DFT results

We ran r2SCAN on orthorhombic Ag1 Fe2 Sb1 Te4 (Aem2) (+2.4% biaxial strain in the (001) plane) (remark: doubtful: it relaxed to a cell whose proportions differ from the given one's by over 8%) and found that its volume is 31.9 Å^3/atom.
When monoclinic Gd2 O7 Si2 (C2/m) is calculated with HSE12, the volume is 13.4 Å^3/atom. In the lab, Gd2 O7 Si2 (P-1) shows a volume of 12.29 Å³/atom (diffraction).
We ran HSE06 on TiSn3O8 (Immm) (-2% biaxial strain in the (001) plane) and found that its volume is 11.3 Å^3/atom.
We ran r2SCAN on 9R-BaRuO3 (+0.75% uniaxial strain along [1-100]) and found that its volume is 13.8 Å^3/atom. When unstrained BaRuO3 (R-3m) is measured, the volume is 13.78 Å³/atom (diffraction).